DFT results

Crystal & Space group & Case & Method & Result & experiment \\
\hline
Br$_{2}$IK$_{3}$ & #139 & - & MACE-MPA-0 (machine-learned potential) & elastic modulus C$_{44}$ 4.18 GPa & - \\
GeS$_{3}$Sr & #155 & - & MACE-MPA-0 (machine-learned potential) & elastic modulus C$_{44}$ 16.19 GPa & - \\
In$_{4}$P$_{3}$Sb & #156 & - & PET-OMat-S (machine-learned potential) & elastic modulus C$_{44}$ 21.55 GPa & - \\
stishovite (silicon(IV) oxide) & - & - & PET-MAD-S 1.6 (machine-learned potential) & elastic modulus C$_{44}$ 256.1 GPa & C44 = 252 GPa (stishovite (rutile structure), 298 K) \\
MoN$_{3}$Ta$_{2}$ & #187 & - & SevenNet-l3i5 (machine-learned potential) & elastic modulus C$_{44}$ 87.73 GPa; Hill-averaged Poisson ratio 0.332; v$_{L}$ (polycrystal) 6.217 km s⁻¹; shear sound speed (polycrystalline) 3.121 km s⁻¹; elastic Debye temperature θ$_{D}$ 473.2 K & - \\
iron triantimonide skutterudite & - & at the lattice parameters of RhSb$_{3}$ & PBEsol & elastic modulus C$_{44}$ 35.23 GPa; largest single-site spin moment (m$_{max}$) 1.018 μ_B; Hill-averaged Poisson ratio 0.228; v$_{L}$ (polycrystal) 4.192 km s⁻¹; shear sound speed (polycrystalline) 2.489 km s⁻¹; elastic Debye temperature θ$_{D}$ 281.7 K & FeSb3 (skutterudite, Im-3): Debye temperature = 245 K (film, from elastic constants, nuclear inelastic scattering) \\
Cu (copper) & - & - & LDA & elastic modulus C$_{44}$ 121.0 GPa; Hill-averaged Poisson ratio 0.355; v$_{L}$ (polycrystal) 5.474 km s⁻¹; shear sound speed (polycrystalline) 2.592 km s⁻¹; elastic Debye temperature θ$_{D}$ 393.1 K & C44 = 75.6 GPa (single crystal, 293 K, adiabatic), Poisson's ratio = 0.35 (annealed), longitudinal speed of sound = 4760 m/s (298 K, annealed), transverse speed of sound = 2300 m/s (298 K), Debye temperature = 315 K (3-layer polytype, calorimetric, Debye curve matched to heat capacity at half of 3R) \\
ordered Ga0.5Al0.5Bi & P-4m2, tetragonal & - & PET-OMAD-S (machine-learned potential) & elastic modulus C$_{44}$ 26.42 GPa; Hill-averaged Poisson ratio 0.295; v$_{L}$ (polycrystal) 3.186 km s⁻¹; shear sound speed (polycrystalline) 1.717 km s⁻¹; elastic Debye temperature θ$_{D}$ 179.9 K & - \\